First-principles data

compound  symmetry  system  method  remark  V/N [A^3/atom]  measured
Ba3TaO6  C2/m  -  PBEsol  -  17.0  -
MgZnSi₂O₆  No. 156  -  PBEsol  -  9.5  -
Ti₅Ga₂N₃  No. 166  at 6 GPa  PBEsol  -  11.6  -
W4Se5O3  Cm  -  PET-MAD-S 1.6+D3(BJ) (machine-learned potential)  -  17.4  -
Mo₅Ge₃  No. 140  ε_[110] = -1.5%, uniaxial  r2SCAN  -  14.9  -
Tl₂VSCl₅  No. 107  -  PET-MAD-S 1.6 (machine-learned potential)  -  25.4  -
V6NO  R-3  -  PET-OMat-S (machine-learned potential)  -  13.4  -
PbZnS2  P3m1  at 2 GPa  r2SCAN  -  25.0  -
TiNi₅  No. 65  +0.75% isotropic strain within the (001) plane  r2SCAN+rVV10  -  11.0  -
wurtzite CdS  No. 186  initialized in the wurtzite phase  Stillinger-Weber (force field)  -  24.8  volume = 25.12 Å³/atom (diffraction)
C26H18N4Ni  Cmc21  at 4.5 GPa  rVV10  doubtful: the cell isn't fully relaxed  7.8  C26H18N4Ni (Cmc21) at ambient pressure: volume = 9.38 Å³/atom (150 K, diffraction)
BaNiTe₂O₈  No. 148  -  LAK  -  15.0  -
HgZnSe2  Cm  Pm order with 50% unlike pairs  PBEsol  -  25.6  -
RbKBrI  No. 123  -1.6% isotropic strain within the (110) plane  LDA  -  38.1  -
Sc₆WO₁₂  No. 148  at 3 GPa  r2SCAN  -  11.2  Sc6WO12 (R-3) at ambient pressure: volume = 11.64 Å³/atom (diffraction)
RbAsI4O12  C2  -  MACE-MPA-0 (machine-learned potential)  -  19.6  -
FeCo₂Ru₅  No. 65  -  PBEsol  not the ground state  12.2  -
PbSiGe₂  No. 38  ε_[100] = +0.8%, uniaxial  PET-OMat-S (machine-learned potential)  -  27.3  -
MnTe  F-43m  +1.5% biaxial strain in the (111) plane  MACE-MPA-0 (machine-learned potential)  -  33.6  unstrained MnTe (P63/mmc): volume = 25.08 Å³/atom (diffraction)
Mo₆SnGa  No. 123  -  r2SCAN  -  16.0  -
CdZn5S6  R3  +1.5% uniaxial strain along [11-20]  PBEsol  -  20.2  -
HgPbTe₂  No. 115  -  r2SCAN+rVV10  -  40.9  -
Pt₅CuP  No. 123  -0.75% isotropic strain within the (001) plane  PET-MAD-S 1.6 (machine-learned potential)  -  14.7  -
Pb₂CdSn₂S₅  No. 166  -  PET-OMAD-S (machine-learned potential)  -  23.6  -